* hexagonal MoNiP2 (space group #194), (10-10)-oriented surface, 14.5 Å thin film: DFT-PBE electron work function 4.90 eV
* C40 TaSi2 (space group #181), (0001)-oriented surface, 6.6 Å thin film: SevenNet-0 (machine-learned potential) γ_surf 1.65 J m⁻²
* monoclinic ordered InP0.25As0.75 (space group #6): MACE-MPA-0 (machine-learned potential) bulk modulus 56 GPa
* cubic AlFe (space group #221): MEAM (force field) atomic volume 12.4 Å3/atom [experiment: volume = 12.32 Å³/atom (diffraction)]
* tetragonal SnCu2Ag2Ni8Sb3 (space group #139): PET-OMat-S (machine-learned potential) formation energy per atom -0.05 eV per atom
* tetragonal PtPd (space group #129): DFT (LDA) D(E) averaged from about 0.2 eV below to about 0.2 eV above EF 1.868 states/eV per atom
* rhombohedral In2MgSe4 (space group #166): DFT-r2SCAN me* 0.13 m_e
* monoclinic HgCd5S3Se3 (space group #6): mBJ me* 0.19 m_e
* monoclinic Nb2Ta2TiN5 (space group #12): r²SCAN+SOC (remark: doubtful: it includes the strain energy of another functional's geometry) formation energy per atom -1.28 eV per atom
* MgCr2O4 (space group Fd-3m): DFT-PBEsol (remark: not the ground state) highest spin magnetic moment among all atomic sites 2.835 μB [experiment: ordered moment = 2.2 μB (spinel, for Cr)]
* monoclinic CoC2N2S2 (space group #12), neutral cobalt vacancy, 28 atoms/cell: rVV10 theoretical energy gap between occupied and unoccupied states 0.000 eV
* NiCoSi4, (11-20) surface slab, ~9 Å thick ({110} of the parent cubic lattice), outermost Co replaced by Ru: DFT-PBE electron work function 4.75 eV
* InSb-I: DFT-r2SCAN atomic volume 35.3 Å3/atom [experiment: volume = 33.98 Å³/atom (diffraction)]
* monoclinic SnCdO3 (space group #12): DFT-PBE formation energy per atom -1.35 eV per atom
* trigonal Al2YN3 (space group #164), (10-10)-oriented surface, 5.4 Å thin film: DFT-PBE mean NN distance 1.888 Å, film thickness (nucleus to nucleus) 4.177 Å, closest atom–atom distance 1.830 Å
* InN, (10-10) film, about 12 Å thick: DFT-r2SCAN electron affinity χ 4.87 eV
* D03 Mn3Si, (110)-oriented surface, 8.0 Å thin film: DFT-PBE γ_surf 2.68 J m⁻²
* orthorhombic PbSe (space group #63), two-dimensional (2D) nanosheet, 2 layers thick: rev-vdW-DF2 (remark: doubtful) me* 0.12 m_e
* rhombohedral AlGaO3 (space group #155): DFT-r2SCAN formation energy per atom -2.68 eV per atom
* NiAs-type VP, (10-10)-oriented surface, 10.7 Å thin film: DFT-r2SCAN (remark: doubtful: it includes the strain energy of another functional's geometry) γ_surf 1.72 J m⁻²
* Cu2S, (001) surface slab, ca. 8 Å thick, outermost copper exchanged for gold: DFT-r2SCAN electron affinity χ 3.57 eV
* rock-salt LuBi (space group Fm-3m), (001) surface, 15.6 Å film: revPBE+D3(BJ) (remark: doubtful: it includes the strain energy of another functional's geometry) γ_surf 0.92 J m⁻²
* tetragonal BiPdHf (space group #107), (110)-oriented surface, 14.3 Å thin film: DFT-PBE electron work function 3.94 eV
* orthorhombic AuLa (space group #63), (010)-oriented surface, 22.7 Å thin film: DFT-PBEsol electron work function 2.78 eV
* tetragonal YOF (space group #129), (100)-oriented surface, 9.5 Å thin film: revTPSS (remark: doubtful: it includes the strain energy of another functional's geometry) γ_surf 1.06 J m⁻²
* hexagonal CrSi (space group #194), (11-20)-oriented surface, 4.2 Å thin film: DFT (LDA) theoretical bandgap energy 0.00 eV [experiment: bulk CrSi (P213): band gap = 0 eV (metallic, no gap)]
* TiVC2 (space group P4/mmm): DFT-r2SCAN bulk modulus 290 GPa
* monoclinic VNbO5 (space group #8), (010)-oriented surface, 3.7 Å thin film: DFT-PBE E_vac − E_VBM 6.56 eV
* Ca2F3Cl (space group R3m): HSE06@PBE theoretical direct band gap 7.300 eV
* monoclinic Pt3IrSi4 (space group #6), antimony dopant on a silicon site (site 4 of 4), substitution level 1/16: DFT-PBEsol (remark: doubtful: it includes the strain energy of another functional's geometry) substitution energy E_sub 1.87 eV
* MgS (space group P63mc), (10-10) surface, 10.4 Å film: PBE0@PBE theoretical direct band gap 4.341 eV
* NaLiTi4O8 (space group F-43m): DFT-PBE formation energy per atom -2.80 eV per atom